With PET-OMAD-S (machine-learned potential), we obtain for NbW2Mo2Si10 (Fmmm, orthorhombic) a heat of formation of -0.53 eV per atom.
Calculations on PbSnSSe (C2, monoclinic) with GGA-PBEsol yield a volume of 26.0 Å³/atom.
With rev-vdW-DF2, we obtain for beta-PbO (Pbcm) (started as Pbcm) a heat of formation of -1.24 eV per atom. In experiments on it, the formation enthalpy is -217 kJ/mol (β, orthorhombic).
Calculations on HfZr2O6 (P-3m1, trigonal) (under 2 GPa) with GW (G₀W₀@PBE) yield a calculated minimum vertical band gap of 5.088 eV.
Calculations on Zr4IrCu3 (P4/mmm, tetragonal) with GGA-PBEsol yield an average DOS within approximately ±0.2 eV of the Fermi level of 0.973 states/eV per atom.
With r²SCAN+D3(BJ), we obtain for NaGaS2 (P-6m2) a density ρ of 2.679 g/cm3, a ⟨dNN⟩ of 2.451 angstrom, a unit cell dimension a of 3.663 angstrom, a unit-cell edge length c of 16.73 angstrom and a mean distance between the sodium site and the 4 closest atoms of 2.811 angstrom.
With DFT-LDA, we obtain for SnPb2O6 (C2/m, monoclinic) a calculated energy gap of 0.00 eV.
With GGA-PBE, we obtain for wurtzite AlSb (P63mc) (+1% biaxial strain in the (11-20) plane) a unit cell dimension a of 4.421 angstrom, a unit-cell edge length c of 7.304 angstrom, a density ρ of 4.027 g/cm3, a ⟨dNN⟩ of 2.703 angstrom, a min. Al–1NN distance of 2.703 angstrom and a maximum distance from Al to its first-shell neighbors of 2.726 angstrom. As measured, unstrained AlSb (F-43m) has a density of 4.26 g/cm³ (300 K).
Calculations on AgNO3 (R-3c, rhombohedral) with MACE-MPA-0 (machine-learned potential) (remark: without LO-TO splitting) yield a highest optical phonon frequency at Γ of 1234 cm⁻¹.
With r²SCAN, we obtain for 2H-SiC (P63mc) (started as wurtzite) (remark: doubtful: it includes the strain energy of another functional's geometry) a heat of formation of -0.36 eV per atom. As measured, SiC (phase not stated) has a formation enthalpy of -65.3 kJ/mol (298 K).
With rigid-ion Morse (force field), we obtain for tetragonal perovskite BaTiO3 (under 4 GPa) (remark: doubtful) a volume of 12.5 Å³/atom. Measurements on BaTiO3 (P4mm) at ambient pressure find a volume of 12.86 Å³/atom (diffraction).
With PW91, we obtain for Na3Cr3GeO8 (P2/m) (remark: doubtful: it includes the strain energy of another functional's geometry) a heat of formation of -1.99 eV per atom.
With GGA-PBE, we obtain for ordered Hf0.5Zr0.5NbO4 (P2/m, monoclinic) (uniaxial strain ε = -1.6% along [001]) (remark: doubtful) an average DOS within approximately ±0.4 eV of the Fermi level of 0.634 states/eV per atom.
With GGA-PBEsol, we obtain for KEuHfWO6 (F-43m, cubic) (under 1.5 GPa) (remark: doubtful) an average DOS within approximately ±0.2 eV of the Fermi level of 0.301 states/eV per atom and a DOS spin polarization near EF of 30.56 %.
With HSE06@PBE, we obtain for LiSbSe2 (Cm, monoclinic) a calculated energy gap of 0.24 eV.
Calculations on HfMoP2 (Imm2, orthorhombic) with WC yield a density of states at the Fermi energy of 0.152 states/eV per atom and an avg. Fermi velocity vF of 3.092 10⁵ m/s.
With DFT-LDA, we obtain for GaAs (P6_3mc, hexagonal) (same cell size and shape as InAs) a B0 of 21 GPa. Experiment gives unstrained GaAs (F-43m) a bulk modulus of 75.5 GPa (300 K, adiabatic).
Calculations on AlNbCSi (R3m, rhombohedral) with GGA-PBE yield a density ρ of 4.965 g/cm3, a ⟨dNN⟩ of 2.257 angstrom, a unit cell dimension a of 3.054 angstrom, a unit-cell edge length c of 19.87 angstrom and a mean distance between the aluminum site and the 3 closest atoms of 2.039 angstrom.
With PBE+SOC, we obtain for RuTiCN (P3m1, trigonal) an average DOS within approximately ±0.2 eV of the Fermi level of 0.567 states/eV per atom.
With GGA-PBEsol, we obtain for ordered Mg0.5Cd0.25Zn0.25O (P4/mmm, tetragonal) ((110) biaxial strain, ε = +1%) a lattice strain perpendicular to the (110) planes of -0.732 %.
Calculations on a sheet of HfSe2 (uniaxial ΔL/L0 = +0.8% along the in-plane direction orthogonal to a shortest lattice vector) with GGA-PBE (remark: without LO-TO splitting) yield a highest optical phonon frequency at Γ of 220 cm⁻¹.
With GGA-PBEsol, we obtain for HfZrAs2P2 (Pm) an average DOS within approximately ±0.4 eV of the Fermi level of 0.175 states/eV per atom.
With GLLB-SC, we obtain for NaMgBO3 (C2/c, monoclinic) (uniaxial strain ε = -1% along [100]) a calculated minimum vertical band gap of 7.300 eV.
Calculations on TaNb5N6 (Cm, monoclinic) with PET-MAD-S 1.6 (machine-learned potential) yield a lowest zone-center optical phonon frequency (negative if imaginary) of 148.4 cm⁻¹.